Calculated properties

| Formula | Space group | Case | Method | Remark | Result | measured |
|---|---|---|---|---|---|---|
| B2 ruthenium monoaluminide | Pm-3m, cubic | - | DFT (PBE) | - | volume 13.5 Å³/atom | volume 13.39 Å³/atom (diffraction) |
| t-barium tin tetrafluoride | - | two-dimensional (2D) nanosheet, 1-layer | HSE06@PBE | - | theoretical band gap 5.16 eV | - |
| Hf1 Se1 Te1 | P3m1, trigonal | two-dimensional (2D) nanosheet, 4-layer-thick film | rev-vdW-DF2 | - | theoretical band gap 0.00 eV | - |
| Ba2 La1 O6 Ta1(010) surface | C2/m, monoclinic | film thickness 12.3 Å | SevenNet-0 (machine-learned potential) | - | surface energy 0.90 J/m2 | - |
| Co1 Ni1 Si4(11-20) surface | R-3m, rhombohedral | film thickness 5.7 Å | DFT-LDA | - | work function 5.03 eV | - |
| Ag1 F4 Li1(001) surface | P2_1/c, monoclinic | film thickness 8.1 Å | rev-vdW-DF2 | doubtful: it includes the strain energy of another functional's geometry | surface energy 0.32 J/m2 | - |
| Al4 As2 In1 P3 | Cm, monoclinic | neutral P vacancy (V_{P}) (site 2 of 3), simulation box of 30 atoms | WC | doubtful | net spin moment of the cell 0.332 μB; largest spin moment on one atom 0.029 μB | - |
| hexagonal close-packed aluminium | - | - | rSCAN | - | density of states within about 0.4 eV of the Fermi level 0.385 states/eV per atom | - |
| N2 Ti1 W2 Zr1(010) surface | Amm2, orthorhombic | film thickness 3.5 Å | DFT (PBE) | - | density of states within about 0.2 eV of the Fermi level 1.066 states/eV per atom | - |
| LiGaS2 (lithium gallium disulfide) | Pmn2_1, orthorhombic | - | DFT (PBEsol) | - | lattice constant a 3.803 Å; lattice constant b 7.950 Å; lattice constant c 5.362 Å; density 2.884 g/cm³; mean distance to the nearest neighbour 2.261 Å; shortest distance between two atoms 2.180 Å | LiGaS2 (Pna21): density 2.94 g/cm³ (calculated X-ray density) |
| In2 S1 Se1 | Pmn2_1, orthorhombic | - | optB86b-vdW | doubtful: it includes the strain energy of another functional's geometry | formation energy -0.54 eV/atom | - |
| Cu2In2STeSe2 | C2 | - | PBE+U | doubtful: it includes the strain energy of another functional's geometry | energy of mixing from Cu2In2SSe3 and Cu2In2STe3 in the C2 structure 4.706 meV/atom | - |
| Hf2 O8 Ti1 Zr1 | Pm, monoclinic | Cl at the O position (Cl_{O}) (site 1 of 8), 1 out of 16 | r2SCAN meta-GGA | - | theoretical widest gap near the Fermi level 3.038 eV; theoretical gap between filled and empty levels 0.812 eV | - |
| In1 Sb1 Se3 | - | neutral Se vacancy (V_{Se}) (next to 4 In and 2 Sb) in a sheet, simulation box of 20 atoms | DFT-LDA | doubtful | density of states within about 0.4 eV of the Fermi level 0.176 states/eV per atom | - |
| zinc-blende SnSi | - | - | PBEsol0 | - | theoretical widest gap near the Fermi level 1.684 eV; theoretical gap between filled and empty levels 1.684 eV | - |
| zinc-blende CuCl | F-43m | (110) surface, 11.2 Å film | DFT-LDA | - | theoretical smallest direct gap 1.540 eV | bulk CuCl (zincblende, F-43m): band gap 3.4 eV |
| Li3PSe4 | I-42m | - | DFT (PBE) | without LO-TO splitting | highest zone-center phonon 418 cm-1 | - |
| Ce2O3 (dicerium trioxide) | P-3m1, trigonal | - | HSE06 hybrid DFT | - | magnetic moment 0.40 μB/atom | - |
| GaAl5As3P3 | Pmm2 | - | HSE06@PBE | - | theoretical band gap 1.97 eV | - |
| Ag1 Pt1 | P-6m2, hexagonal | - | PET-OMat-S (machine-learned potential) | - | volume 16.4 Å³/atom | - |
| Al2 Ni1 Rh1 | P4/mmm, tetragonal | - | PET-OMat-S (machine-learned potential) | - | elastic constant C44 111.0 GPa; Poisson's ratio (Hill average) 0.313; longitudinal speed of sound in a polycrystal 6.223 km/s; transverse speed of sound in a polycrystal 3.245 km/s; elastic Debye temperature 461.9 K | - |
| CdTe (cadmium(II) telluride) | - | thin (10-10)-oriented layer, thickness ≈ 12 Å, Se substituted for the outermost Te | HSE06@PBE | - | ionization potential 5.93 eV | - |
| C1 Ge4 Sn1 | P3m1, trigonal | - | PBE+rVV10L | doubtful: it includes the strain energy of another functional's geometry | formation energy 0.52 eV/atom | - |
| Al5 As5 Ga1 Sb1 | Pm, monoclinic | - | DFT (PBEsol) | - | electron effective mass 0.10 m_e | - |